orthorhombic Zn₂La in Imma, #74 / PBEsol with the coupling to phonons / Sommerfeld coefficient γ 11.22 mJ/(mol K²)
orthorhombic ScGeSi in Cmcm, #63 / r2SCAN / shear modulus 68 GPa / Young's modulus 162 GPa
orthorhombic Ir₂NiYSi₂ in Imma, #74 / r2SCAN / density 10.76 g/cm³ / energy above competing phases 24 meV/atom / cohesive energy 6.37 eV/atom / states at Fermi level 0.31 per eV per atom
rhombohedral ZrNI in R3̄m, #166 / the Bethe-Salpeter equation for an X-ray absorption spectrum (on r²SCAN's bands) / cross-section at the first peak of the N K edge by the Bethe-Salpeter equation 2.08 Mb
tetragonal Al₄InTi₅(110) surface in P4/mmm, #123 / r2SCAN / work function 4.13 eV
cubic perovskite MnSrO₃ / r²SCAN+U / bulk modulus 189 GPa [observed: MnSrO3 (6-layer polytype, P63/mmc): bulk modulus = 143.7 GPa (powder, synchrotron XRD in diamond anvil cell)]
orthorhombic In₄SrLi(112) surface in Cmcm, #63 / r2SCAN / work function 3.54 eV
orthorhombic Ti₃CBi in Cmcm, #63 / Meep, on r²SCAN / contrast of the mask's dense lines 92.2 % / mask's difference in best focus between two pitches 9.5 nm
orthorhombic SiAs2 in Pbam / optB86b-vdW / energy of formation -0.07 eV per atom [observed: formation enthalpy = -11.1 kJ/mol (298 K, direct synthesis drop calorimetry)]
monoclinic NaSbP₂Se₆ in P2₁, #4 / r²SCAN+rVV10 / volume 25.5 Å³ per atom
orthorhombic ScB₃O₆ in Ibam, #72 / r2SCAN / density 3.23 g/cm³ / energy above competing phases 67 meV/atom / cohesive energy 6.82 eV/atom
tetragonal Ti₃P(210) surface in P4₂/n, #86 / r2SCAN / surface energy 2.16 J/m²
monoclinic Sc₆AsS₅ in C2/m, #12 / phonons alone in r²SCAN, at 300 K / mean free path of electrons at 300 K in r2SCAN, with any correction for spin-orbit coupling 3.9 nm / phonon-limited resistivity at 300 K 30.56 μΩ cm
hexagonal NiLa₂P₂ in P6₃/mmc, #194 / r2SCAN / net moment 0.00 μB per atom
monoclinic Sn₂Zn₂Sb₃P in C2, #5, temperature: 900, bands: hse06, carriers: electrons, doping: 19 / phonons at Γ and the response to a field (r²SCAN+rVV10) / static permittivity, as AMSET was given it 17.6 / polar phonon's effective energy 26 meV
rhombohedral Sb₄Te₂S(0001) surface in R3̄m, #166 / r²SCAN+rVV10 / surface energy 0.18 J/m²